Computed values

Calculations on BaNiF<sub>6</sub> (#166) with HSE06 hybrid DFT yield a computed energy gap of 4.0 eV. With Meep, on r2SCAN with the gap of HSE06, we obtain for SnGe<sub>6</sub>Si (#121) a wire-grid polarizer extinction ratio at 365 nm of 48.1 dB and a wire-grid polarizer transmittance at 365 nm of 56 %. Calculations on La<sub>2</sub>Y<sub>5</sub>Ac<sub>4</sub>ScO<sub>18</sub> (#14) with r2SCAN meta-GGA (remark: without LO-TO splitting) yield a top zone-centre optical mode of 622 cm^-1. With r2SCAN meta-GGA, we obtain for TiNb<sub>2</sub>Ga (#40) (remark: the magnetic order is undecided) a largest atom-resolved magnetic moment of 0.26 μB, a magnetisation μ<sub>0M</sub> of 0.10 T, a magnitude of the spin polarization at the Fermi level of 0.00 % and an energy advantage of parallel spin alignment over the best alternative arrangement of 1.3 meV per magnetic atom. Calculations on Sc2TaReC4 (P63/mmc) with r2SCAN meta-GGA yield a bulk modulus K of 263 GPa. With r2SCAN+rVV10, we obtain for the (110) surface of PbAl2Te4 (I422) a specific surface energy of 0.3 J m-2. Calculations on a Na<sub>6</sub>Ti<sub>7</sub>O<sub>14</sub>(0001) slab (#148) with r2SCAN meta-GGA yield a specific surface energy of 0.8 J m-2. Calculations on Ni2(SeO3)F2 (Pnma) with r2SCAN+U yield a modulus of rigidity (G) of 52 GPa and a Young's modulus (Y) of 132 GPa. Calculations on Lu<sub>6</sub>Th<sub>2</sub>V<sub>5</sub>Re<sub>3</sub>B<sub>32</sub> (#6) with r2SCAN meta-GGA yield a mass density of 9.14 g/cc and a Fermi-level density of states of 0.11 per eV per atom. With r2SCAN meta-GGA, we obtain for ZnV<sub>4</sub>Se<sub>8</sub> (#216) a bulk modulus K of 64 GPa. Calculations on PdTl (P63/mmc) with r2SCAN meta-GGA yield a bulk modulus K of 86 GPa. With r2SCAN meta-GGA, we obtain for Cd3Ga2Si2As2P2S4 (Pc) a bulk modulus K of 49 GPa. With r2SCAN+U, we obtain for NiNb<sub>2</sub>O<sub>6</sub> (#60) a frequency of the lowest-lying optical mode of 77 cm^-1. Calculations on BiCdO<sub>3</sub> (#146) with r2SCAN meta-GGA yield a modulus of rigidity (G) of 38 GPa and a Young's modulus (Y) of 104 GPa. Calculations on CaNbO<sub>3</sub> (#62) with r2SCAN meta-GGA yield a smallest principal value of ħω_p of 3.88 eV, a plasma frequency anisotropy ω<sub>p</sub>,mid/ω<sub>p</sub>,max along the principal axes of 0.95, a solar absorption efficiency of a flat surface of 48 %, a visible light transmission (VLT) at 10 nm film thickness of 96 %, a −ε′/ε″ (633 nm) of 0.96 and a R at 633 nm of 42 %. Calculations on Cu<sub>3</sub>Ga<sub>2</sub>AlO<sub>6</sub> (#193) with r2SCAN+U yield a bulk modulus K of 176 GPa. Calculations on InAl<sub>3</sub>As<sub>4</sub> (#31) with r2SCAN+rVV10 yield a modulus of rigidity (G) of 39 GPa and a Young's modulus (Y) of 99 GPa. Calculations on a Si<sub>2</sub>O(O<sub>2</sub>)<sub>3</sub>(01-12) slab (#166) with r2SCAN meta-GGA (remark: may be polar) yield a specific surface energy of 0.8 J m-2. With r2SCAN+rVV10, we obtain for Al<sub>2</sub>V<sub>2</sub>S<sub>5</sub> (#160) a total magnetic moment per atom of 0.0 Bohr magnetons per atom. With r2SCAN meta-GGA, we obtain for Cd<sub>2</sub>B<sub>9</sub>N<sub>9</sub> (#2) a smallest principal value of ħω_p of 0.00 eV, a plasma frequency anisotropy ω<sub>p</sub>,mid/ω<sub>p</sub>,max along the principal axes of 0.93, a solar absorption efficiency of a flat surface of 61 %, a visible light transmission (VLT) at 10 nm film thickness of 76 %, a −ε′/ε″ (633 nm) of 0.00 and a R at 633 nm of 26 %. Calculations on rocksalt ScSe (#225) with r2SCAN meta-GGA yield a modulus of rigidity (G) of 45 GPa and a Young's modulus (Y) of 115 GPa. Calculations on SrHf<sub>15</sub>O<sub>31</sub> (#1) with r2SCAN, of the electrons alone, at long wavelengths yield a birefringence of 0.068 and a refractive index (RI) of 2.105. Calculations on ScTaO4 (I41/a) with r2SCAN, of the electrons alone, at long wavelengths yield a birefringence of 0.107 and a refractive index (RI) of 2.220. With r2SCAN meta-GGA, we obtain for Hf<sub>4</sub>Ta<sub>3</sub>Mo<sub>4</sub>Os (#160) a modulus of rigidity (G) of 75 GPa and a Young's modulus (Y) of 200 GPa. With r2SCAN+rVV10, we obtain for AgAuSb2Te2 (Cc) a cell volume per atom of 28 Å3/atom. Calculations on Ta3V5O20 (P1) with r2SCAN+U yield a cell volume per atom of 16 Å3/atom. With r2SCAN meta-GGA, we obtain for HgCd<sub>2</sub>ZnSb<sub>4</sub> (#4) a modulus of rigidity (G) of 22 GPa and a Young's modulus (Y) of 58 GPa. Calculations on Mn4FeGe3 (P-31m) with r2SCAN meta-GGA yield a mass density of 7.39 g/cc, an energy above the convex hull of competing phases of -6 meV/atom, a cohesive energy E<sub>c</sub> of 3.83 eV per atom and a Fermi-level density of states of 0.38 per eV per atom. With HSE06 hybrid DFT, we obtain for Sc<sub>2</sub>CO (#227) a total magnetic moment per atom of 0.0 Bohr magnetons per atom. Calculations on pseudobrookite-type Sc<sub>2</sub>TiO<sub>5</sub> with HSE06 hybrid DFT yield a computed direct band gap of 5.01 eV. Calculations on Fe8Al18Si5 (R-3) with r2SCAN meta-GGA yield a cell volume per atom of 13 Å3/atom. In the lab, Bi2Te3 (rhombohedral tetradymite, R-3m) shows a band gap of 0.13 eV (earlier experiments). Calculations on Bi<sub>2</sub>Te<sub>3</sub> (#70) with HSE06 hybrid DFT yield a computed energy gap of 0.6 eV.